First-principles data

TiPtPd2 [P4/mmm] by MACE-MPA-0 (machine-learned potential) → volume 15 Å^3/atom
TiC [P-6m2, No. 187] by MACE-MPA-0 (machine-learned potential) → volume 11 Å^3/atom [experimental value: TiC (Fm-3m): volume 10.13 Å³/atom (diffraction)]
TiRuO3 [R-3, No. 148] by PBEsol → volume 10 Å^3/atom
HfTiC2 [Pmmn] by PET-OMAD-S (machine-learned potential) → volume 11 Å^3/atom
LaNi2Sn [R-3m, No. 166] by optB88-vdW → volume 20 Å^3/atom
Cs2AuI [Fm-3m, No. 225] by rSCAN → volume 45 Å^3/atom
YSc2Al3N6 [P3m1, No. 156] by r2SCAN → volume 10 Å^3/atom
ordered Cs0.5Rb0.5In0.5Ga0.5O2 [I-4, No. 82] by PBEsol → volume 18 Å^3/atom